Simulation summary

When BaCu₂Sn₂ (I4/mmm) is calculated with r2SCAN meta-GGA, the theoretical VBM–CBM gap is 0.00 eV.
When Sr₂PI (R3̄m) is calculated with HSE06 hybrid DFT, the theoretical VBM–CBM gap is 2.26 eV.
When Ca2SbCl (R-3m) is calculated with HSE06 hybrid DFT, the theoretical VBM–CBM gap is 1.43 eV.
When Ag2SiS3 (Cmc21) is calculated with HSE06 hybrid DFT, the theoretical VBM–CBM gap is 2.43 eV.
We ran HSE06 hybrid DFT on vacancy-ordered double perovskite K₂TiCl₆ and found that its theoretical VBM–CBM gap is 3.39 eV.
We ran r2SCAN+rVV10 on vacancy-ordered double perovskite Rb2HfCl6 (Fm-3m) and found that its theoretical VBM–CBM gap is 4.48 eV.
Experimentally, KBiSe2 (R-3m) has a band gap of 1.09 eV (powder, diffuse reflectance). We ran DD-r2SCANH with spin-orbit coupling on KBiSe₂ (R3̄m) and found that its theoretical VBM–CBM gap is 1.41 eV.
Measurements on AgGaS2 (I-42d) find a band gap of 2.7 eV. We ran DD-r2SCANH with spin-orbit coupling on chalcopyrite AgGaS2 (I-42d) and found that its theoretical VBM–CBM gap is 2.65 eV.
We ran HSE06 hybrid DFT on Ba₂BiI (R3̄m) and found that its theoretical VBM–CBM gap is 1.36 eV.
We ran DD-r2SCANH with spin-orbit coupling on AgIn₂S₃I (Cm) and found that its theoretical VBM–CBM gap is 2.14 eV.
We ran HSE06 hybrid DFT on Rb₂ZrBr₆ (Fm3̄m) and found that its theoretical VBM–CBM gap is 3.77 eV.
We ran HSE06 hybrid DFT on Sr₂SbBr (R3̄m) and found that its theoretical VBM–CBM gap is 1.61 eV.
In experiments on Cs2SnCl6 (Fm-3m), the optical gap is 4.89 eV (powder, diffuse reflectance). We ran HSE06 hybrid DFT on vacancy-ordered double perovskite Cs₂SnCl₆ and found that its theoretical VBM–CBM gap is 3.94 eV.
We ran r2SCAN meta-GGA on Ag₂MgI₄ (I4̄2m) and found that its theoretical VBM–CBM gap is 2.85 eV.